{"formula": "potassium platinum oxide (K2PtO3)", "sg": "#12", "case": "nonmagnetic calculation", "xc": "r²SCAN+rVV10", "formation energy [eV/atom]": -1.17}
{"formula": "tantalum tungsten carbide (TaW3C)", "sg": "#129", "xc": "r2SCAN", "formation energy [eV/atom]": -0.28}
{"formula": "NaAg2SrTe4", "sg": "P4mm", "case": "no spin", "xc": "r²SCAN+rVV10", "formation energy [eV/atom]": -0.77}
{"formula": "CuSbS2", "sg": "#15", "case": "nonmagnetic calculation", "xc": "r2SCAN", "formation energy [eV/atom]": -0.29, "lab value": "CuSbS2 (Pnma): formation enthalpy = -127 kJ/mol (at 298 K, by electromotive force measurements)"}
{"formula": "potassium copper sulfide (KCu2S2)", "sg": "#139", "xc": "r²SCAN+rVV10", "formation energy [eV/atom]": -0.70}
{"formula": "calcium manganese oxide (Ca2Mn3O8)", "sg": "#12", "xc": "r²SCAN+U", "formation energy [eV/atom]": -2.43}
{"formula": "Ti2VH7", "sg": "Cmcm", "xc": "r2SCAN", "formation energy [eV/atom]": -0.35}
{"formula": "TiVO4", "sg": "Cmc21", "xc": "r²SCAN+rVV10", "formation energy [eV/atom]": -2.98}
{"formula": "Rb2Au2P2Se6", "sg": "#12", "xc": "r²SCAN+rVV10", "formation energy [eV/atom]": -0.57}
{"formula": "Be5Cl4F6", "sg": "P-4", "xc": "r2SCAN", "formation energy [eV/atom]": -2.75}
{"formula": "Ca2Mn2SbAs3", "sg": "#44", "xc": "r²SCAN+rVV10", "formation energy [eV/atom]": -0.87}
{"formula": "CaBi3O4Cl3", "sg": "I4mm", "xc": "r²SCAN+rVV10", "formation energy [eV/atom]": -1.84}
{"formula": "NaBF4", "sg": "#82", "xc": "r2SCAN", "formation energy [eV/atom]": -3.11, "lab value": "NaBF4 (Cmcm): formation enthalpy = -1844.7 kJ/mol, or -3.1865 eV/atom (298 K)"}
{"formula": "thallium niobium tungsten oxide (TlNbWO6)", "sg": "#46", "xc": "HSE06", "formation energy [eV/atom]": -2.20}
{"formula": "Cs2MgI3Br", "sg": "#71", "xc": "r2SCAN", "formation energy [eV/atom]": -1.65}
{"formula": "V5O12", "sg": "Imm2", "xc": "r2SCAN", "formation energy [eV/atom]": -2.34}
{"formula": "iron rhodium oxide (FeRhO3)", "sg": "#160", "xc": "r²SCAN+U", "formation energy [eV/atom]": -1.31}
{"formula": "BeP2O6", "sg": "I-42m", "xc": "PBE", "formation energy [eV/atom]": -2.30}
{"formula": "rubidium nickel bromide (RbNiBr3)", "sg": "#221", "xc": "r²SCAN+rVV10", "formation energy [eV/atom]": -1.18}
{"formula": "lithium niobium oxide (LiNbO3)", "sg": "#42", "xc": "r2SCAN", "formation energy [eV/atom]": -2.64, "lab value": "LiNbO3 (R3c): formation enthalpy = -2.774 eV/atom"}
{"formula": "Ni7In2Si8O26", "sg": "#1", "xc": "r²SCAN+U", "formation energy [eV/atom]": -2.33}
{"formula": "thallium cobalt bromide (TlCoBr3)", "sg": "#167", "xc": "r²SCAN+rVV10", "formation energy [eV/atom]": -0.72}
{"formula": "CsScSe2", "sg": "R-3m", "xc": "r²SCAN+rVV10", "formation energy [eV/atom]": -1.86}
{"formula": "Bi2NiO2F4", "sg": "I4/mmm", "xc": "r2SCAN", "formation energy [eV/atom]": -2.04}